Computed values

TlTaB2O6 (Cc, No. 9) by r2SCAN -> volume 13.7 A^3/atom
GdPt2Cd5 (Amm2, No. 38) by r2SCAN -> E_form -0.47 eV/atom
orthorhombic LaScO3 by HSE06 -> calculated direct band gap 5.85 eV [experiment: band gap = 6.0 eV (onset of optical conductivity)]
Cs4CdP2 (R-3m, No. 166) by r2SCAN -> volume 45.7 A^3/atom
Cs3YF6 (P-1, No. 2) by HSE06 -> calculated bandgap energy 8.14 eV
ScTiFe4 (F-43m) by r2SCAN -> calculated bandgap energy 0.00 eV
VMnBe4 (F-43m, No. 216), without spin polarization by r2SCAN -> density ρ 4.46 g/cm3, atomisation energy per atom 4.11 eV/atom, DOS at E_F 0.15 per eV per atom
H6Si5O7 (C2) by PBE -> E_form -1.60 eV/atom
SbSeOF7 (P-1, No. 2) by r2SCAN+D4 -> volume 17.3 A^3/atom
Y2MnInO6 (Pmc2_1, No. 26) by r2SCAN+U -> volume 13.3 A^3/atom
Cu2MnGeS4 (Pmn2_1, No. 31) by r2SCAN -> maximum on-site magnetic moment 4.15 μB, spontaneous magnetization 0.00 T, energy by which FM order is favored over the best competing order -7 meV per magnetic atom [experiment: ordered moment = 4.3 μB (for Mn, neutron diffraction)]
HgTe (P4/mcc, No. 124) by r2SCAN -> density ρ 6.43 g/cm3, ΔE vs. competing phases 129 meV/atom, atomisation energy per atom 1.44 eV/atom [experiment: HgTe (F-43m): cohesive energy = 1.64 eV per atom; HgTe (coloradoite, F-43m): density = 8.07 g/cm³ (natural mineral, specific gravity)]
Pd3Zn4 (I4/mmm, No. 139) by r2SCAN -> E_form -0.51 eV/atom
NaInS2 (R-3m, No. 166) by DD-r2SCANH with spin-orbit coupling -> calculated bandgap energy 3.41 eV [experiment: band gap = 2.3 eV]
Mg2Rh4H11 (I4/mmm, No. 139) by r2SCAN -> E_form -0.14 eV/atom
K2AgBi (Cmcm, No. 63), element: Ag by r2SCAN+rVV10, harmonic -> RMS displacement of Ag along one axis at 298 K (r2SCAN) 0.171 Å